DFT results

According to GGA-PBE, tetragonal LiBa4Ga5Se12 (space group P-421c) has a volume of 28.7 A^3/atom. Experimentally, it has a volume of 27.35 Å³/atom (93 K, diffraction). According to r²SCAN, orthorhombic diniobium carbide (space group Pnma) has a cohesion energy of 7.42 eV per atom. When Nb2C (hexagonal, P63/mmc) is measured, the cohesive energy is 8.1 eV per atom (atomization energy from thermochemical data at 298 K). According to PBE0, orthorhombic Ba2GdInTe5 (space group Cmc21) has a spin magnetic moment of Gd of 7.04 Bohr magnetons. At the r²SCAN-L level, monoclinic boron carbide (space group Cm) shows a cell parameter a of 8.762 Å, a unit cell dimension b of 5.599 Å, a c of 5.051 Å and a β angle of 118.83 deg. At the RPBE level, half-Heusler hafnium nickel tin shows a ΔHf of -0.58 eV per atom. At the HSEsol level, trigonal CaZn2N2 (space group P-3m1) shows a calculated lowest direct bandgap of 1.98 eV. When it is measured, the band gap is 1.8 eV (trigonal P-3m1, powder, 300 K, diffuse reflectance). According to revPBE+D3, NaCl-type potassium bromide has a calculated lowest direct bandgap of 4.71 eV. Experimentally, it has a band gap of 7.5 eV. According to LAK, scheelite calcium tungstate has a longitudinal sound speed cl of 4.91 km/s, a shear-wave speed of 2.64 km/s and a TD of 370 K. In the lab, it shows a longitudinal speed of sound of 4.553 km/s (tetragonal, 295 K, Hill average of single-crystal elastic constants), a transverse speed of sound of 2.472 km/s (tetragonal, 293 K, Hill average of single-crystal elastic constants) and a Debye temperature of 348.1 K (tetragonal, 295 K, from elastic constants, Hill average of single-crystal elastic constants). According to B3LYP, yttrium iron garnet (YIG) has a spin magnetic moment of Fe of 3.96 Bohr magnetons. Experimentally, it has an ordered moment of 3.75 μB (garnet, for Fe, octahedral (a) site, polarized neutron diffraction). At the r²SCAN+U+rVV10 level, rhombohedral chromium tribromide (space group R-3) (remark: the highest of several in any direction; with HSE06's ε∞) shows an ωLO(q → 0) of 315 cm-1. At the GGA-PBEsol level, GdCd4O(BO3)3 (space group Cm) shows a spin magnetic moment of Gd of 6.77 Bohr magnetons. According to r²SCANh, η′-Cu6Sn5 has a ΔHf of 0.01 eV per atom. In the lab, it shows a formation enthalpy of -77.4 kJ/mol (η', 298 K). At the optB86b-vdW level, LaOBr (space group P4/nmm) shows a volume of 21.1 A^3/atom. Experiment gives it a volume of 21.07 Å³/atom (diffraction). At the vdW-DF2 level, cubic LaIn3 (space group Pm-3m) shows a ΔHf of -0.39 eV per atom. Experimentally, it has a formation enthalpy of -49.94 kcal/mol (AuCu3 type, 298 K, DTA). At the r²SCAN+D4 level, Li2In2SiS6 (space group Cc) shows a volume of 21.9 A^3/atom. As measured, it has a volume of 21.87 Å³/atom (296 K, diffraction). According to r²SCAN, spinel cobalt chromite (space group Fd-3m) has a volume of 10.3 A^3/atom. In experiments on CoCr2O4 (Fd-3m), the volume is 10.34 Å³/atom (diffraction).